Simulation summary

* tetragonal stannic sulfide in I41/amd, selenium-for-sulfur substitution, 1 out of 16: DFT-PBEsol computed widest gap near the Fermi level 0.907 eV, computed gap between filled and empty levels 0.907 eV; vs measured: undoped SnS2 (2H, P-3m1): band gap 2.2 eV (indirect)
* triclinic In2Al13GeP12As4 in P1: optB88-vdW computed widest gap near the Fermi level 1.089 eV, computed gap between filled and empty levels 0.000 eV
* tetragonal ordered LiBa0.5Sr0.5F3 in P4/mmm: HSE06@PBE computed widest gap near the Fermi level 9.002 eV, computed gap between filled and empty levels 9.002 eV
* tetragonal ordered Mg0.5Zn0.5O in P-4m2: PBE+D3(BJ) computed widest gap near the Fermi level 1.990 eV, computed gap between filled and empty levels 1.990 eV; vs measured: Mg0.5Zn0.5O (alloy): band gap 4.5 eV (film)
* monoclinic AlB5N6 in Cm, phosphorus-for-nitrogen substitution (site 3 of 6), 1 out of 24: GFN1-xTB (tight binding) computed widest gap near the Fermi level 3.228 eV, computed gap between filled and empty levels 3.228 eV
* orthorhombic MoZrHf2O8 in Amm2, neutral oxygen vacancy (site 4 of 6), calculated in a cell of 24 atoms: PBE0@PBE (remark: doubtful: the step to a band edge, which was taken from another method's bands, may not hold here) computed widest gap near the Fermi level 2.409 eV, computed gap between filled and empty levels 2.409 eV
* tetragonal ordered PbZr0.5Ti0.5O3 in P4mm, antimony-for-titanium substitution, 1 out of 4: HSEsol computed widest gap near the Fermi level 2.610 eV, computed gap between filled and empty levels 0.153 eV, net spin moment of the cell 1 μB, largest spin moment on one atom 0.455 μB
* triclinic ordered In0.25Ga0.5Al0.25Sb in P1, neutral aluminum-on-gallium antisite (site 1 of 2), calculated in a cell of 32 atoms: mBJ computed widest gap near the Fermi level 0.656 eV, computed gap between filled and empty levels 0.656 eV
* zinc-blende carborundum, indium-for-silicon substitution, 1 out of 27: DFT-PBE (remark: doubtful: the moment doesn't fit the electron count, so bands are partly filled on this k-mesh) computed widest gap near the Fermi level 1.077 eV, computed gap between filled and empty levels 0.000 eV; vs measured: undoped SiC (F-43m): band gap 2.3 eV
* willemite-II trisilicon tetranitride in I-43d, sulfur-for-nitrogen substitution, 1 out of 16: GFN1-xTB (tight binding) computed widest gap near the Fermi level 3.067 eV, computed gap between filled and empty levels 0.000 eV; vs measured: undoped Si3N4 (amorphous): band gap 5.0 eV (298 K)
* monoclinic ordered Ge0.25Si0.75O2 in C2: HSE06@PBE computed widest gap near the Fermi level 6.738 eV, computed gap between filled and empty levels 6.738 eV
* tetragonal Ga2Th in I41/amd, indium-for-gallium substitution, biaxial ε_∥ = +1.6% on (001), 5% In: PBE0 (remark: doubtful) computed widest gap near the Fermi level 0.729 eV, computed gap between filled and empty levels 0.729 eV; vs measured: undoped Ga2Th (Cc type, tetragonal, I41/amd): band gap 0 eV (a metal, no gap)
* tetragonal ordered Ge2.5Si0.5N4 in I-4, neutral copper at an interstitial site, calculated in a cell of 28 atoms: DFT-PBE computed widest gap near the Fermi level 2.039 eV, computed gap between filled and empty levels 0.000 eV
* ScGe2SbSe5, tin-for-antimony substitution in a sheet, 1 out of 4: DFT-PBEsol computed widest gap near the Fermi level 0.760 eV, computed gap between filled and empty levels 0.000 eV
* cubic zirconium oxide sulfide in P213, nitrogen-for-oxygen substitution, x_N = 12.5%: DFT (LDA) computed widest gap near the Fermi level 2.201 eV, computed gap between filled and empty levels 0.000 eV
* monoclinic GeSiN2O in Cm, fluorine-for-oxygen substitution (next to 2 Ge), 1 out of 6: DFT-PBE computed widest gap near the Fermi level 2.359 eV, computed gap between filled and empty levels 0.000 eV
* Ge2Si3O10 in C2, neutral Ge-on-Si antisite (site 1 of 2), 30-atom cell: PBE0@PBE computed widest gap near the Fermi level 6.953 eV, computed gap between filled and empty levels 6.953 eV
* double perovskite strontium magnesium tungstate in I4/m, neutral strontium-on-magnesium antisite, calculated in a cell of 40 atoms: HSE06@PBE computed widest gap near the Fermi level 4.734 eV, computed gap between filled and empty levels 4.734 eV; vs measured: undoped Sr2MgWO6 (I4/m): optical gap 3.6 eV (onset of absorption, approximate)
* hexagonal ordered InGa0.5Al0.5O3 in P-6m2, neutral aluminum-on-indium antisite, calculated in a cell of 30 atoms: DFT-HSE06 computed widest gap near the Fermi level 3.439 eV, computed gap between filled and empty levels 3.439 eV
* monoclinic ordered Sn0.25Ge0.75Se0.5Te0.5 in Pm, neutral tellurium-on-selenium antisite (3-fold site), calculated in a cell of 32 atoms: RPBE computed widest gap near the Fermi level 0.330 eV, computed gap between filled and empty levels 0.330 eV
* trigonal ordered In0.25Ga0.75Se0.75S0.25 in P3m1, neutral gallium vacancy (next to 1 Ga and 3 Se), calculated in a cell of 32 atoms: r²SCAN+D3(BJ) computed widest gap near the Fermi level 1.021 eV, computed gap between filled and empty levels 0.000 eV
* trigonal Zn3Cd3S5Te in P3m1, neutral sulfur vacancy (site 1 of 5), calculated in a cell of 36 atoms: HSE03 computed widest gap near the Fermi level 0.915 eV, computed gap between filled and empty levels 0.915 eV
* hexagonal ordered W0.5Mo0.5SSe in P-6m2, neutral molybdenum vacancy, calculated in a cell of 24 atoms: HSEsol (remark: doubtful: the step to a band edge, which was taken from another method's bands, may not hold here) computed widest gap near the Fermi level 0.293 eV, computed gap between filled and empty levels 0.263 eV; vs measured: W0.5Mo0.5SSe (alloy, P63/mmc): optical gap 1.74 eV (nanostructure, UV-Vis absorbance)
* LiZnSb in F-43m, Sn substituting for Sb, 1 in 8: WC computed widest gap near the Fermi level 0.424 eV, computed gap between filled and empty levels 0.000 eV